First-principles data

Crystal & Symmetry & Case & Functional & Result & expt. \\
\hline
cubic Sr2CrSbO6 & Fm-3m, no. 225 & - & DFT-PBE & largest atomic moment 2.34 μB; magnetisation 0.00 T; lead of parallel spins over the best other order -10 meV per magnetic atom & Sr2CrSbO6 (P-1): ordered moment = 2.368 μB (for Cr, 2 K, neutron powder diffraction) \\
tetragonal KZr2As2 (potassium zirconium arsenide) & I4/mmm, no. 139 & - & DFT-r2SCAN & formation energy -0.85 eV/atom & - \\
Na4LiI5 & Immm & - & DFT-HSE06 & computed band gap 4.82 eV & - \\
Sr2MnO2Cl2 & I4/mmm & - & DFT-r2SCAN & density 4.26 g/cm³; energy above competing phases 16 meV/atom; cohesive energy 4.80 eV/atom & - \\
rhombohedral Ni2FeSbO6 & R3, no. 146 & - & r2SCAN+U & volume 10.5 Å³/atom & - \\
orthorhombic Mg2ZnNi3O6 (magnesium zinc nickel oxide) & Pmmm, no. 47 & - & DFT-r2SCAN & largest atomic moment 1.57 μB; magnetisation 0.00 T; lead of parallel spins over the best other order -188 meV per magnetic atom & - \\
trigonal La2AuO2F3 & P-3m1, no. 164 & - & DFT-HSE06 & formation energy -3.20 eV/atom & - \\
K2NaNi3O6 & C2/m & - & r2SCAN+U & formation energy -1.26 eV/atom & - \\
triclinic K4Cr3O6Cl7 & P-1, no. 2 & - & DFT-r2SCAN & formation energy -1.84 eV/atom & - \\
LaTiSbO & P4/nmm & no spin & r2SCAN+rVV10 & formation energy -2.05 eV/atom & - \\
tetragonal SrCaAs (strontium calcium arsenide) & I4/mmm, no. 139 & - & r2SCAN+rVV10 & formation energy -1.16 eV/atom & - \\
monoclinic Rb3CuC4 (rubidium copper carbide) & C2/m, no. 12 & - & DFT-HSE06 & computed least direct gap 3.57 eV; density 2.60 g/cm³ & - \\